kyawthuite (BiSbO4) [C2/c], on the r2SCAN+rVV10 structure by r2SCAN meta-GGA -> high-frequency dielectric constant 5.00
rhombohedral B₄C by r2SCAN meta-GGA -> high-frequency dielectric constant 7.84
monoclinic double perovskite NbInSr₂O₆, using r2SCAN+D4 cell and atomic positions by r2SCAN meta-GGA -> high-frequency dielectric constant 4.32
wurtzite ZnO by revPBE -> high-frequency dielectric constant 5.16 [measured: electronic permittivity = 3.72 (wurtzite, low temperature)]
c-BN, r2SCAN-optimized structure by r²SCAN with independent particles and r²SCAN's gap -> high-frequency dielectric constant 4.42 [measured: electronic permittivity = 4.5]
BaSO₄ [No. 62] by HSE06+D3 -> high-frequency dielectric constant 2.69
Y-211 (CuY₂BaO₅) by B3LYP -> high-frequency dielectric constant 4.19
γ-CuI [No. 216] by r²SCAN0 -> high-frequency dielectric constant 4.69 [measured: electronic permittivity = 5.5 (optical dielectric constant)]